Formula, Symmetry, System, Functional, Remark, Volume [A^3/atom], experimental value
TiCrN2, P4/mmm, -, DFT (LDA), -, 8.7, -
2H-tungsten diselenide, #194, at 3 GPa, PET-OMAD-S+D3(BJ) (machine-learned potential), -, 18.1, WSe2 (P63/mmc) at ambient pressure: volume = 20.15 Å³/atom (diffraction)
zinc-blende GaN, F-43m, -, TPSS, doubtful: the cell isn't fully relaxed, 11.6, GaN (P63mc): volume = 11.52 Å³/atom (diffraction)
NbNaS₂, #194, -, PET-MAD-S 1.6 (machine-learned potential), -, 17.9, volume = 17.81 Å³/atom (diffraction)